## InGaAl2N4 (P-42m)
PBEsol results
minimum optical phonon frequency ω_min at the Γ point (imaginary modes negative): 152.9 1/cm

## cinnabar-type mercury telluride
PBE results
minimum optical phonon frequency ω_min at the Γ point (imaginary modes negative): 16.85 1/cm

## Sr2HfTiO6 (I4/m)
SevenNet-0 (machine-learned potential) results
minimum optical phonon frequency ω_min at the Γ point (imaginary modes negative): -52.40 1/cm

## anatase-type tin dioxide (I4_1/amd), -1.2% biaxial strain in the (001) plane
r²SCAN results
minimum optical phonon frequency ω_min at the Γ point (imaginary modes negative): 154.4 1/cm
⟨ε∞⟩: 3.742
direction-averaged n(0): 1.935
lab value: unstrained SnO2 (P42/mnm): refractive index 1.997 (at 589 nm); unstrained SnO2 (rutile, P42/mnm): electronic permittivity 4 (directional average)

## rhombohedral SbI3 (R-3), -0.5% biaxial strain in the (0001) plane
PBE+D3(BJ) results
minimum optical phonon frequency ω_min at the Γ point (imaginary modes negative): 36.07 1/cm
⟨ε∞⟩: 7.624
direction-averaged n(0): 2.761
birefringence (ne − no): -0.337
lab value: unstrained SbI3 (R-3): electronic permittivity 5.3 (in the basal plane), refractive index 2.78 (at 589 nm, 298 K), size of the birefringence 0.46 (single crystal, at 700 nm, 295 K, uniaxial negative)

## In2NP (P3m1)
PBE results
minimum optical phonon frequency ω_min at the Γ point (imaginary modes negative): 60.72 1/cm

## hcp niobium
PET-OMAD-S (machine-learned potential) results
minimum optical phonon frequency ω_min at the Γ point (imaginary modes negative): -58.48 1/cm

## NbSiC2 (R3m)
PET-OMAD-S (machine-learned potential) results
minimum optical phonon frequency ω_min at the Γ point (imaginary modes negative): 139.8 1/cm

## RbKAu2 (Fm-3m), at 3 GPa
optB88-vdW results
minimum optical phonon frequency ω_min at the Γ point (imaginary modes negative): 51.80 1/cm

## Ga4PAs3 (Amm2), +3% biaxial strain in the (001) plane, other dimensions held
PET-OMat-S (machine-learned potential) results
minimum optical phonon frequency ω_min at the Γ point (imaginary modes negative): 62.56 1/cm

## platinum diselenide, ultrathin sheet
PBEsol results
minimum optical phonon frequency ω_min at the Γ point (imaginary modes negative): 177.8 1/cm

## GaSbSeTe2 (Imm2)
PET-MAD-S 1.6 (machine-learned potential) results
minimum optical phonon frequency ω_min at the Γ point (imaginary modes negative): -31.44 1/cm